Mo2Te3Se (space group P6_3/mmc); r2SCAN+rVV10; shear modulus 29 GPa; E-modulus 71 GPa
Li16Cu5Al11 (space group I-43m); r²SCAN; shear modulus 41 GPa; E-modulus 98 GPa
Zr2Nb4In (space group P4/nmm); r2SCAN+rVV10; shear modulus 21 GPa; E-modulus 61 GPa
Nb2MoSe (space group P4_2/nbc); r²SCAN; shear modulus 67 GPa; E-modulus 179 GPa
aluminum antimonide (AlSb) (space group P6_3mc); r²SCAN; shear modulus 32 GPa; E-modulus 81 GPa [experimental value: AlSb (F-43m): shear modulus 31.9 GPa, Young's modulus 83 GPa (polycrystal, 298 K)]
CuRhSe2S2 (space group P21/c); r²SCAN; shear modulus 45 GPa; E-modulus 118 GPa
L12 VRh3; r²SCAN; shear modulus 170 GPa; E-modulus 425 GPa
MgZn2Sb3 (space group P2_1/c); r²SCAN; shear modulus 25 GPa; E-modulus 62 GPa
ScZr6N8 (space group Fm-3m); r²SCAN; shear modulus 170 GPa; E-modulus 412 GPa
Cs2Cd2InAlTe6 (space group C2/c); r²SCAN; shear modulus 9 GPa; E-modulus 23 GPa
Sc4Tc2AlSi (space group P4/mmm); r²SCAN; shear modulus 52 GPa; E-modulus 137 GPa
HfNb4Mo (space group Pmma); r²SCAN; shear modulus 30 GPa; E-modulus 84 GPa
TiSn7O16 (space group Cmmm); r²SCAN; shear modulus 101 GPa; E-modulus 260 GPa
BeB2O4 (space group Pc); r²SCAN; shear modulus 167 GPa; E-modulus 396 GPa
KMo3Te3 (space group P6_3/m); r2SCAN+rVV10; shear modulus 23 GPa; E-modulus 56 GPa
NaMgBi (space group Pbca); r²SCAN; shear modulus 17 GPa; E-modulus 43 GPa
Pr8YGa (space group P4/mmm); r²SCAN; shear modulus 22 GPa; E-modulus 55 GPa
Li5Cu(PO4)2 (space group Pm); r2SCAN+U; shear modulus 43 GPa; E-modulus 111 GPa
GeAs2S (space group Pmn21); r2SCAN+rVV10; shear modulus 22 GPa; E-modulus 53 GPa
HgZnSnS4 (space group I-4); r2SCAN+rVV10; shear modulus 18 GPa; E-modulus 47 GPa
Li5Al4 (space group P-3m1); r²SCAN; shear modulus 43 GPa; E-modulus 97 GPa
ScZr2N3 (space group Pnnm); r²SCAN; shear modulus 175 GPa; E-modulus 425 GPa
TaVO5 (space group P4/n); r2SCAN+U+rVV10; shear modulus 59 GPa; E-modulus 134 GPa